Within DFT-r2SCAN, TiNb3Si2 (space group Fmm2, orthorhombic) is found to have a V/N of 16.0 A^3/atom.
Cr2Pd2Ag3Au (space group Fmmm) was studied in DFT-PBEsol, where its V/N equals 15.6 A^3/atom.
Mg4Ag4Bi3Sb (space group I4mm, tetragonal) was studied in DFT-PBEsol, where its V/N equals 22.7 A^3/atom.
Within DFT-PBEsol, LuRe2 (space group P63/mmc, hexagonal) is found to have a V/N of 17.6 A^3/atom.
Within revTPSS, Mg2SiO4 (space group Fd-3m, cubic) is found to have a V/N of 9.5 A^3/atom. Experimentally, it has a volume of 9.36 Å³/atom (diffraction).
Within DFT-r2SCAN, Zn3Cd2HgTe6 (space group Cm, monoclinic) is found to have a V/N of 31.9 A^3/atom.
Within DFT-r2SCAN, Al3B3N3Sb2P (space group P31m, trigonal) is found to have a V/N of 13.4 A^3/atom.
Cs2TeCl4Br2 (space group I4/mmm, tetragonal) was studied in DFT-r2SCAN, where its V/N equals 34.5 A^3/atom.